Simulation summary

IrCo2Ga3 in P4/mmm, No. 123 by DFT-r2SCAN => magnetization M 0.21 μ_B/atom
LaCu2AlO4 in C2/m, No. 12, at 2.5 GPa by SevenNet-l3i5+D3(BJ) (machine-learned potential) => atomic volume 13.3 Å³ per atom
Ti2SiGeO8 in Imm2, No. 44 by DFT (LDA) => hole effective mass (harmonic mean over directions) 1.587 m0
ZrTiO4 in P-4m2, No. 115 by DFT-PBEsol => calculated band gap E_g 2.37 eV; vs measured: ZrTiO4 (alloy, Pbcn): band gap 3.65 eV (diffuse reflectance at room temperature)
MgZn2Se3 in P3m1 by TPSS => atomic volume 24.3 Å³ per atom
CuCl, sheet by DFT-HSE06 => IP 6.88 eV
NiZnPb2 in P-3m1 by TPSS (remark: doubtful) => average Fermi velocity 8.972 10⁵ m/s
WMo3N4 in P3m1, No. 156, ordered P3m1 structure with 12% unlike-atom pairs by DFT-PBE => near-Fermi-level density of states (DOS, window half-width ≈ 0.4 eV) 0.382 states/eV per atom
LaSb5O12 in R-3m, No. 166 by DFT-PBEsol => m_e* 1.28 m0
Sr2ZnN2 in I4/mmm, No. 139, (100) in-plane biaxial strain of -2% by DFT-PBEsol => wavenumber of the lowest-lying optical phonon at the Brillouin zone centre (negative if imaginary) 104.4 cm⁻¹
TaN in Fm-3m, on the lattice of ZrN by DFT (LDA) => bulk modulus K 196 GPa; vs measured: TaN (P-6m2): bulk modulus 369 GPa (powder, synchrotron XRD in a diamond anvil cell to 41 GPa)
Mn3Sn in P63/mmc by LAK (remark: doubtful) => near-Fermi-level density of states (DOS, window half-width ≈ 0.2 eV) 0.649 states/eV per atom, spin polarisation in the vicinity of the Fermi level -33.01 %
InI, ultrathin sheet, in-plane uniaxial ε = +0.5%, ⊥ shortest lattice translation by DFT-HSE06 => IP 5.27 eV
Sr2SbPO6 in Fm-3m, No. 225 by DFT-r2SCAN => atomic volume 12.3 Å³ per atom
LaGdCr2O6 in P4/mmm, No. 123 by PBE+U => unit-cell edge length a 3.892 Å, c lattice constant 7.780 Å
MoCo3Ge4 in R3 by DFT-r2SCAN => magnetization M 0.36 μ_B/atom
NiZnGa2 in P-3m1, No. 164, at 6 GPa by DFT-PBEsol => unit-cell edge length a 3.756 Å, c lattice constant 4.774 Å, crystal density 7.501 g/cm^3, nearest-neighbor distance averaged over all atoms 2.380 Å, shortest Ga–neighbor distance in the first coordination shell 2.377 Å, d_max from Ga to its first coordination shell 2.914 Å
Sr4V2O7 in Cmce by PBE+U => largest atomic spin magnetic moment 1.850 Bohr magnetons
InGa3Te4 in P3m1, on the lattice of InGa3Se4 by r2SCAN+D3(BJ) => calculated band gap E_g 0.19 eV
TiTaRu2 in P4/mmm, +1% biaxial strain in the (001) plane by AM05 (remark: doubtful: the average over energy may be far from the value at the Fermi level itself, and can even change the other way) => near-Fermi-level density of states (DOS, window half-width ≈ 0.2 eV) 0.829 states/eV per atom
Pb2ZrTiO6 in Pmm2, No. 25, (001) in-plane biaxial strain of -1% by SCAN => calculated band gap E_g 2.73 eV
ZnBi2Te4 in R-3m by AM05 (remark: doubtful: the gap is so narrow that the bands may be crossed or inverted) => calculated band gap E_g 0.04 eV
Hf2Se3S, ultrathin sheet by DFT-PBEsol => IP 5.59 eV
B20 CoSi by DFT-PBEsol => polycrystalline longitudinal elastic wave velocity v_l 7.750 km s⁻¹, S-wave velocity of the polycrystalline material 4.319 km s⁻¹, Debye temperature Θ_D from the average sound velocity 653.0 K; vs measured: Debye temperature 625 K (single crystal, from elastic constants, from measured low-temperature elastic constants)
NbMoN2 in P3m1, +0.75% shear strain between [1-100] and [0001] by DFT-PBE => near-Fermi-level density of states (DOS, window half-width ≈ 0.2 eV) 0.336 states/eV per atom, E_strain 0.416 meV atom⁻¹, tangential stress 1.688 GPa
NbSeTe in P-3m1, No. 164 by PBE+D3(BJ) => wavenumber of the lowest-lying optical phonon at the Brillouin zone centre (negative if imaginary) 23.27 cm⁻¹
ZrNbGe4 in F222 by DFT-PBEsol => near-Fermi-level density of states (DOS, window half-width ≈ 0.2 eV) 0.314 states/eV per atom
HfTiN2 in Pmmn, No. 59, under biaxial strain of +1.5% in the (001) plane, other dimensions fixed by PET-OMAD-S (machine-learned potential) => E_strain 9.140 meV atom⁻¹, half-trace of the in-plane stress tensor (compression negative) 8.851 GPa
CsKAgSbCl6 in F-43m, No. 216 by DFT-PBE => calculated minimum direct energy gap 2.352 eV
Pb8C7Ge in P3m1, No. 156 by rev-vdW-DF2 => near-Fermi-level density of states (DOS, window half-width ≈ 0.4 eV) 0.181 states/eV per atom
HfWO4 in Pc by MACE-MPA-0 (machine-learned potential) (remark: without LO-TO splitting) => highest Γ-point phonon frequency 622 cm⁻¹
PtZn2 in Fm-3m, No. 225 by DFT (LDA) => atomic volume 16.2 Å³ per atom